Simulation summary

As measured, AlTaO4 (alumotantite, Pbcn) has a density of 7.47 g/cm³. According to GGA-PBE, AlTaO4 in I41md has a mass per unit volume of 7.11 g/cc, an E_hull (compound itself excluded from the hull) of 56 meV atom⁻¹ and an atomisation energy per atom of 6.88 eV/atom. Measurements on NiP2 (C2/c) find a volume of 14.50 Å³/atom (diffraction). At the r²SCAN level, NiP2 in R-3, no. 148 shows an atomic volume of 16 Å^3/atom.